Calculated properties

## AlCaGeH (space group R-3m)
HSE06 results
calculated Eg (direct): 1.26 eV

## OsMgY2 (210) surface (space group Fm-3m)
r²SCAN+rVV10 results
E_vac − EF: 3.3 eV

## PaYSr2O6 (space group P2_1/c)
r2SCAN results
density: 6.31 g cm⁻³
energy above the lowest-energy combination of other phases: -44 meV/atom
E_coh: 6.76 eV per atom

## Mg-doped AlN (10^16 cm⁻³) grown at 1400 °C with an anion share of 1
r²SCAN results
remark: an upper limit
log₁₀(compensating charge density/cm⁻³): 12

## scheelite-type lithium scandium tetrafluoride (112) surface
r2SCAN results
VBM depth below vacuum: 9.2 eV

## IrBaSi (001) surface (space group P4/nmm)
PBE results
surface energy σ: 0.2 J/m^2

## TiN: the TiN(001) surface with 2 Al added and 1 N removed, structure 6806dd
PBEsol results
energy relative to the starting structure: 0.90 eV

## BiCd2GaO6 (space group R3)
HSE06 results
calculated Eg (direct): 1.93 eV

## L12 Pt3Pb (space group Pm-3m), (111) surface
PBE results
E_vac − EF: 4.7 eV

## L21 AlCuAu2
r2SCAN results
density: 13.31 g cm⁻³
energy above the lowest-energy combination of other phases: -2 meV/atom
E_coh: 3.84 eV per atom
N(EF): 0.25 per eV per atom

## AlHgP3O9 (space group P-6c2)
r2SCAN results
calculated Eg (direct): 3.99 eV

## TiSe3 (space group P21/m)
vdW-DF-cx results
ΔEf: -0.8 eV per atom

## LaGeBr (space group R-3m)
mBJ results
calculated TB-mBJ bandgap: 0.00 eV

## Hf2ZrBe4H (space group Imm2)
r2SCAN results
magnetic moment: 0.0 μB/atom

## Bi2LaO4Br (space group P4/mmm)
HSE06 results
calculated Eg (direct): 2.83 eV

## Li3AlSiO5 (space group Pna21), element: Li, temperature: 600, vacancies: 2
PET-MAD corrected by r²SCAN, by classical dynamics results
remark: an upper limit
log10 of the Li tracer diffusion coefficient (or its upper bound) at 600 K with 2% Li vacancies, from MD with a DFT-corrected potential: -8.03 cm²/s
log₁₀ σ_Li (ionic, 600 K, 2% of Li sites vacant, value or upper limit): -3.08 log₁₀ of S/cm

## Rh3CeB2 (space group P6/mmm)
r2SCAN results
ΔEf: -0.8 eV per atom

## ThDyAsS2 (space group Pnma)
r2SCAN results
density: 7.48 g cm⁻³
energy above the lowest-energy combination of other phases: 84 meV/atom

## rock-salt zirconium monoarsenide (100) surface
r²SCAN+rVV10 results
surface energy σ: 0.9 J/m^2

## C-face 3C-SiC(111) terminated with 2/3 ML CN and 1/3 ML P under −2.3% strain
PBEsol results
remark: counted from the hydrogen-terminated face
surface stress change: -4.92 N/m

## BaK2O2 (space group P-4m2)
HSE06 results
calculated energy gap: 3.4 eV

## ZnCa2 (space group I4/mmm)
r2SCAN results
V/N: 30 Å3/atom

## bixbyite indium oxide
r2SCAN results
V/N: 13 Å3/atom
experimental value: volume = 12.94 Å³/atom (diffraction)

## monocalcium aluminate (space group P2_1/m)
r2SCAN results
electronic dielectric permittivity εel (r2SCAN meta-GGA): 3.08